Computed values

r²SCAN predicts that Cd1 O3 V1 [Pnma] (remark: the magnetic order is undecided) has a largest atomic magnetic moment of 0.71 Bohr magnetons, a saturation magnetic polarisation Js of 0.17 T and an energy gain of the FM state over the most stable alternative spin configuration of 1 meV per magnetic atom. As measured, it has a net moment of 0.2 μB/atom (roughly, at 2 K, by SQUID magnetometry, on a polycrystal). r²SCAN gives Al3 C5 Hf3 [P6₃/mmc] a ΔEf of -0.7 eV/atom. r2SCAN+rVV10 gives In4 Ni1 Sr1 [Cmcm] a ΔEf of -0.4 eV/atom. r2SCAN+rVV10 predicts that CsLa2I7 [Cmmm] has a cell volume per atom of 50 Å3/atom.